First-principles data

At the MACE-MPA-0 (machine-learned potential) level, tetragonal ZnTi<sub>4</sub>In<sub>5</sub> in P4/mmm shows a second-order elastic constant C<sub>11</sub> of 141.9 GPa, a second-order elastic constant C<sub>12</sub> of 47.51 GPa, a second-order elastic constant C<sub>13</sub> of 64.91 GPa, a second-order elastic constant C<sub>33</sub> of 111.7 GPa and a second-order elastic constant C<sub>44</sub> of -197.7 GPa.
According to r2SCAN meta-GGA, tetragonal ZrS in P4/nmm has a density of states within about 0.2 eV of the Fermi energy of 0.622 states/eV per atom and a Fermi-surface average of v<sub>F</sub> of 5.086 10⁵ m/s.
According to r2SCAN meta-GGA, rock-salt NpP (remark: doubtful) has a second-order elastic constant C<sub>11</sub> of 210.9 GPa, a second-order elastic constant C<sub>12</sub> of 101.9 GPa and a second-order elastic constant C<sub>44</sub> of -14.57 GPa.
At the DFT (PBEsol) level, BaSiO3 in P212121 (-2.4% biaxial strain in the (001) plane) shows a mean atomic volume of 15 Å3/atom.
At the r²SCAN+D3(BJ) level, rhombohedral FeCl<sub>2</sub>F<sub>6</sub> in R-3 (on the lattice of OsCl2F6) (remark: doubtful) shows an average nearest-neighbor distance ⟨d<sub>NN</sub>⟩ of 1.793 Å and an average nearest-neighbor distance at the 6-coordinate Fe site of 1.763 Å.
According to r2SCAN meta-GGA, Ti2PSb in P63/mmc (-1% uniaxial strain along [11-20]) has a cell length c of 12.60 Å, a crystal density of 5.745 g/cm^3, an average nearest-neighbor distance ⟨d<sub>NN</sub>⟩ of 2.538 Å, a shortest Sb–neighbor distance in the first coordination shell of 2.813 Å, a longest Sb bond length in the first coordination shell of 2.819 Å and a strain averaged over the two transverse directions of 0.279 %.
According to PBEsol+U, TlUF6 in R-3 has a mean atomic volume of 17 Å3/atom.
At the evGW0@r²SCAN level, rhombohedral Mg<sub>3</sub>Y<sub>2</sub>O<sub>6</sub> in R3m shows a calculated bandgap of 4.1 eV.
According to OFR2, tetragonal Sc<sub>2</sub>Pt<sub>8</sub>Bi in P4/mmm has an E<sub>form</sub> of -0.8 eV per atom.
At the DFT (PBEsol) level, tetragonal Co<sub>5</sub>Al in P4/mmm shows a calculated bandgap of 0.0 eV.
At the DFT-LDA level, Pb2SeS in P4/mmm (-1.5% biaxial strain in the (001) plane) (remark: doubtful: the gap is so narrow that the bands may be crossed or inverted) shows a calculated minimum direct band gap of 0.072 eV. In experiments on unstrained PbS0.5Se0.5 (alloy, Fm-3m), the band gap is 0.33 eV (300 K).
At the SevenNet-l3i5 (machine-learned potential) level, Ca3BiO6 in R-3 (remark: without LO-TO splitting) shows a maximum zone-center phonon frequency (no LO-TO splitting) of 549 cm⁻¹.
According to HSE06 hybrid DFT, hexagonal BaHSI in P6<sub>3</sub>mc (remark: doubtful) has a harmonic average of the effective mass of holes over crystal directions of 4.676 m_e.
At the r2SCAN meta-GGA level, LaFeO3 in Imma shows a density of states within about 0.2 eV of the Fermi energy of 0.170 states/eV per atom, a near-E<sub>F</sub> spin polarization of -21.62 %, a highest spin magnetic moment among all atomic sites of 4.034 Bohr magnetons and an energy difference ΔE with respect to the P4/mbm phase of -26.78 meV per atom. When LaFeO3 (Pnma) is measured, the ordered moment is 4.6 μB (for Fe).
At the GW (G0W0@r²SCAN) level, K2TaNbO6 in Cm (+1% uniaxial strain along [001]) shows a calculated minimum direct band gap of 3.975 eV.
According to r²SCAN+SOC, Mg4PdZn2 in R-3m has a calculated bandgap of 0.0 eV.
At the HSE06 hybrid DFT level, corundum-type V<sub>2</sub>O<sub>3</sub> in R-3c (+2% uniaxial strain along [11-20]) shows a highest spin magnetic moment among all atomic sites of 1.899 Bohr magnetons. Experimentally, unstrained V2O3 (R-3c) has an ordered moment of 1.2 μB (for V).
According to DFT-LDA, tetragonal NdPt<sub>2</sub>Si<sub>2</sub> in I4/mmm has a density of states within about 0.2 eV of the Fermi energy of 3.246 states/eV per atom, a near-E<sub>F</sub> spin polarization of 75.77 % and a highest spin magnetic moment among all atomic sites of 3.179 Bohr magnetons.
At the r²SCAN+rVV10 level, rhombohedral NbZn<sub>4</sub> in R-3m shows a density of states within about 0.2 eV of the Fermi energy of 0.457 states/eV per atom.
At the vdW-DF2 level, Pt3Ni2 in P-1 (spins alternating (100) planes) (remark: doubtful: it includes the strain energy of another functional's geometry) shows a total energy relative to the FM-initialised calculation of 33.36 meV per Ni atom.
At the PET-MAD-S 1.6 (machine-learned potential) level, hexagonal Sr<sub>4</sub>Cu<sub>4</sub>AsPBi<sub>2</sub> in P-6m2 shows a Hill shear modulus of 32.41 GPa, a VRH-averaged elastic modulus E of 80.93 GPa, an isotropic Poisson ratio (VRH) of 0.249, a longitudinal sound velocity v<sub>l</sub> (polycrystalline) of 3.908 km/s, a polycrystalline transverse sound velocity of 2.260 km/s and a Debye temperature from elastic constants of 256.8 K.
At the DFT (PBEsol) level, orthorhombic SrPd<sub>5</sub>Ge<sub>2</sub> in Immm (at 12 GPa) shows a density of states within about 0.2 eV of the Fermi energy of 0.355 states/eV per atom.
According to r2SCAN meta-GGA, trigonal VTi<sub>2</sub>Si<sub>3</sub>C<sub>6</sub> in P3m1 (-2% uniaxial strain along [11-20]) has a calculated bandgap of 0.0 eV.
According to r2SCAN meta-GGA, CuInTe2 in R3m has a crystal density of 5.944 g/cm^3, an average nearest-neighbor distance ⟨d<sub>NN</sub>⟩ of 2.644 Å, a unit-cell edge length a of 4.393 Å, a cell length c of 21.74 Å and a shortest Cu–X distance (X any atom) of 2.582 Å. In the lab, CuInTe2 (chalcopyrite, I-42d) shows a density of 6.02 g/cm³.
At the PET-OMat-S (machine-learned potential) level, InGa2NAs2 in P3m1 shows a lowest optical-branch frequency at the BZ center (negative for an imaginary mode) of 29.37 cm⁻¹.
At the DFT (PBEsol) level, rhombohedral KFeF<sub>6</sub> in R-3 shows a magnetic moment per atom of 0.4 μB/atom.
According to HISS, orthorhombic TiTaCu<sub>5</sub>Pt in Pmm2 has a density of states within about 0.2 eV of the Fermi energy of 0.461 states/eV per atom.
According to HSE06 hybrid DFT, hexagonal TiAuAl in P6<sub>3</sub>/mmc (+1.5% biaxial strain in the (10-10) plane) has a calculated bandgap of 0.0 eV.
According to PET-OMat-S (machine-learned potential), orthorhombic BaOsN<sub>3</sub> in Pmc2<sub>1</sub> (remark: without LO-TO splitting) has a maximum zone-center phonon frequency (no LO-TO splitting) of 1835 cm⁻¹.
At the r2SCAN meta-GGA level, Co3Ir2Si5 in C2/m (+1.6% uniaxial strain along [100]) shows a longest Ir bond length in the first coordination shell of 2.827 Å and a strain averaged over the two transverse directions of -0.621 %.
According to r2SCAN meta-GGA, perovskite SrBiO<sub>3</sub> (+3% biaxial strain in the (010) plane) has a calculated bandgap of 0.7 eV.
According to DFT (PBEsol), TiFe2Cd in P4/mmm (remark: doubtful) has a longitudinal sound velocity v<sub>l</sub> (polycrystalline) of 5.173 km/s, a polycrystalline transverse sound velocity of 2.823 km/s and a Debye temperature from elastic constants of 390.2 K.